Crystal	Space group	System	Functional	Result	experimental value
Tc₃Pd intermetallic	P6₃/mmc, no. 194	-	r²SCAN	bulk modulus B 275 GPa	-
Ti6O	P-31m	-	r2SCAN+rVV10	volume per atom 15.1 A^3/atom	volume = 15.43 Å³/atom (diffraction)
Cr3Si-type Nb₃Sb	-	(310) facet	r²SCAN	E_vac − E_F 3.91 eV	-
Ge2Te3	R-3m	-	rev-vdW-DF2	net spin moment 0.00 Bohr magnetons per atom	-